First-principles data

With PBEsol, we obtain for CaLaCuGa (F-43m) an elastic constant C44 of 33.60 GPa, a Poisson's ratio (Hill average) of 0.287, a longitudinal speed of sound in a polycrystal of 3.999 km/s, a transverse speed of sound in a polycrystal of 2.184 km/s and an elastic Debye temperature of 253.1 K.

With r2SCAN, we obtain for NiCo (P2/m) a density of states within about 0.4 eV of the Fermi level of 0.972 states/eV per atom, a spin polarisation near the Fermi level of -72.52 % and a largest spin moment on one atom of 1.963 μB. In experiments on NiCo (alloy, Fm-3m), the ordered moment is 1.8 μB (for Co, neutron diffuse scattering).

With PBE0@PBE, we obtain for the (11-20) surface of Ba2TlPCl2 (P-6m2) (8.9 Å film) a calculated band gap of 1.90 eV.

With HSE06, we obtain for a sheet of MnSnSe4 (C2/m) (1 layer) (remark: doubtful: it includes the strain energy of another functional's geometry) an energy of formation of -0.42 eV per atom.

Calculations on Al substituting for Si in HfGeSiN4 (I212121) (1 in 4) with HSE06 (remark: doubtful: it includes the strain energy of another functional's geometry) yield a substitution energy of 2.20 eV.

With r2SCAN, we obtain for Na3TaS4 (sodium tetrathiotantalate) (I-42m) a lattice constant a of 6.175 Å and a lattice constant c of 11.79 Å.

With PBEsol, we obtain for HfSbTe (Immm) a density of states within about 0.2 eV of the Fermi level of 0.150 states/eV per atom, a shear modulus (Hill average) of 55.25 GPa, a Young's modulus (Hill average) of 136.6 GPa, a Poisson's ratio (Hill average) of 0.236, a longitudinal speed of sound in a polycrystal of 4.064 km/s and a transverse speed of sound in a polycrystal of 2.389 km/s.

With r2SCAN, we obtain for SrCuO4 (P-1) (remark: doubtful) a mean electron mass of 1.42 electron masses.

With BEEF-vdW, we obtain for the (11-20) surface of RuCoNi2 (P-6m2) (7.6 Å film) a work function of 4.73 eV.

With PBEsol, we obtain for ScInGaAlN4 (Pm) a static permittivity of 11.4.

With r2SCAN+rVV10, we obtain for V13Mo3 (Amm2) a density of states within about 0.4 eV of the Fermi level of 1.308 states/eV per atom.

Calculations on BaMg3La2 (P4/mmm) with optB88-vdW yield a density of states within about 0.4 eV of the Fermi level of 1.002 states/eV per atom.

Calculations on K3H2Cl (P-3m1) with HISS yield a calculated band gap of 5.26 eV.

Calculations on a neutral aluminum monovacancy in ScAl2P3 (P-6m2) (24-atom cell) with r2SCAN yield a density of states within about 0.4 eV of the Fermi level of 0.450 states/eV per atom.

Calculations on the (110) surface of Pd8In (I4/mmm) (11.8 Å film) with BEEF-vdW yield a density of states within about 0.2 eV of the Fermi level of 1.257 states/eV per atom.

Calculations on Ti6Mo2AlCo3 (Cmmm) with r2SCAN yield a density of states within about 0.4 eV of the Fermi level of 0.726 states/eV per atom, a spin polarisation near the Fermi level of 12.71 %, a largest spin moment on one atom of 1.308 μB and an energy of mixing from Ti3MoAl2 and Ti3MoCo2 in the Cmmm structure of 46.37 meV/atom.